First-principles data

compound	symmetry	case	measured	method	ionization energy [eV]
zinc-blende gallium(III) phosphide(110) surface	#216	thickness t = 11.7 Å	ionisation energy = 5.95 eV ((110) face)	PBE0@PBE	6.11
SnSe2	I-42d	(110) surface, 22.3 Å film	-	HSE06@PBE	6.80
Nb2AsP	Imm2	(010) surface, 3.4 Å film	-	DFT-LDA	5.12
YOI (yttrium oxide iodide)	#129	isolated sheet, 1L nanosheet	-	PBE+D3(BJ)	6.24
BSbO4	I41/amd	(110) surface, 6.7 Å film	-	r²SCAN	8.45
B1 sodium fluoride(001) surface	-	thickness t = 7.0 Å	-	PW91	6.85
SnSi2Ge3(010) surface	#8	4.0-Å-thick slab passivated with hydrogen	-	HSE	5.39
VF4	P21/c	sheet, 2 layers	-	DFT-LDA	7.68